{"compound": "Nb2NiBi", "space_group": "P21/m", "method": "HISS", "volume per atom [Å³/atom]": 17.8}
{"compound": "NiN4H6O4", "space_group": "C2/m, no. 12", "system": "at 2 GPa", "method": "revPBE0", "calculated bandgap energy [eV]": 4.38}
{"compound": "Cs2NaTbCl6", "space_group": "Fm-3m", "method": "DFT-PBEsol", "bulk modulus [GPa]": 21}
{"compound": "Ga4B2P5Sb", "space_group": "P3m1, no. 156", "method": "rMS-RPBEl", "remark": "doubtful: it includes the strain energy of another functional's geometry", "enthalpy of formation [eV/atom]": -0.07}
{"compound": "Fe2Co3Al", "space_group": "C2/m", "method": "DFT-HSE06", "enthalpy of formation [eV/atom]": -0.36}
{"compound": "intermetallic TiNi4Ga3", "space_group": "I4/mmm, no. 139", "method": "DFT-PBEsol", "D(E) averaged from about 0.2 eV below to about 0.2 eV above E_F [states/eV per atom]": 0.380}
{"compound": "C10H8ClNO2S", "space_group": "P-1, no. 2", "method": "HSE06+D3", "calculated direct gap E_g,dir [eV]": 5.065}
{"compound": "zircon-type ScVO4", "space_group": "I41/amd", "method": "DFT-r2SCAN", "volume per atom [Å³/atom]": 11.8, "measured": "volume 11.72 Å³/atom (diffraction)"}
{"compound": "ordered Mg0.125Zn0.875Te", "space_group": "I-42m, no. 121", "method": "PET-OMAD-S (machine-learned potential)", "bulk modulus [GPa]": 47}
{"compound": "MnTe (manganese telluride)", "space_group": "P4/nmm, no. 129", "system": "on the lattice of CoTe", "method": "DFT-HSE06", "net magnetic moment μ [μ_B/atom]": 2.08}
{"compound": "TiSi (titanium silicide)", "space_group": "P4/mmm, no. 123", "method": "rev-vdW-DF2", "D(E) averaged from about 0.2 eV below to about 0.2 eV above E_F [states/eV per atom]": 0.562}
{"compound": "MnGeN2", "space_group": "P63/mmc, no. 194", "method": "MS2", "D(E) averaged from about 0.2 eV below to about 0.2 eV above E_F [states/eV per atom]": 0.290, "near-E_F spin polarization [%]": -7.39, "largest atomic spin magnetic moment [μ_B]": 2.616, "measured": "MnGeN2 (Pna21): ordered moment 3.5 μB (for Mn, 298 K)"}
{"compound": "Zr4GeCdC2", "space_group": "P-6m2, no. 187", "method": "PET-MAD-S 1.6 (machine-learned potential)", "arithmetic mean of the Voigt and Reuss shear moduli [GPa]": 60.33, "E_Hill [GPa]": 154.6, "elastic stiffness coefficient c11 [GPa]": 230.1, "elastic stiffness coefficient c12 [GPa]": 59.77, "elastic stiffness coefficient c13 [GPa]": 66.30, "elastic stiffness coefficient c33 [GPa]": 217.0}
{"compound": "GdSn3", "space_group": "P4/mmm", "method": "PBEsol+U", "net magnetic moment μ [μ_B/atom]": 0.00}
{"compound": "Sn3VSe3Te5", "space_group": "P3m1, no. 156", "method": "r2SCAN+rVV10", "enthalpy of formation [eV/atom]": -0.15}
{"compound": "K4CdAs2 (potassium cadmium arsenide)", "space_group": "R-3m, no. 166", "method": "DFT (LDA)", "volume per atom [Å³/atom]": 35.3, "measured": "volume 38.42 Å³/atom (diffraction)"}
{"compound": "MgGeO3", "space_group": "R3, no. 146", "system": "-3.6% biaxial strain in the (0001) plane, other dimensions held", "method": "DFT-HSE06", "calculated bandgap energy [eV]": 5.43, "measured": "unstrained MgGeO3 (Pbca): optical gap 5.68 eV (polycrystal, 295 K, diffuse reflectance)"}
{"compound": "rock salt YN", "system": "-1.5% biaxial strain in the (111) plane, other dimensions held", "method": "DFT (LDA)", "energy relative to the unstrained structure [meV per atom]": 8.865, "average in-plane stress (σ_xx + σ_yy)/2 (tensile > 0) [GPa]": -7.004}
{"compound": "Ga5N2P2As", "space_group": "Imm2", "system": "+1% uniaxial strain along [010]", "method": "DFT-HSE06", "calculated direct gap E_g,dir [eV]": 1.350}
{"compound": "CsYMnCl6 (cesium yttrium manganese chloride)", "space_group": "P-31c, no. 163", "method": "DFT-HSE06", "enthalpy of formation [eV/atom]": -2.16}
{"compound": "intermetallic YIrAl", "space_group": "P-62m, no. 189", "system": "on the lattice of UIrAl", "method": "DFT-PBEsol", "D(E) averaged from about 0.2 eV below to about 0.2 eV above E_F [states/eV per atom]": 0.750}
{"compound": "RbLi2InF6", "space_group": "R-3", "method": "DFT-PBEsol", "calculated bandgap energy [eV]": 5.50}
{"compound": "Pb2SnSSe2", "space_group": "P-3m1", "method": "CAM-B3LYP", "calculated bandgap energy [eV]": 2.60}
{"compound": "TlSbF6", "space_group": "R-3", "method": "PBEsol+U", "electron effective mass [m0]": 1.06}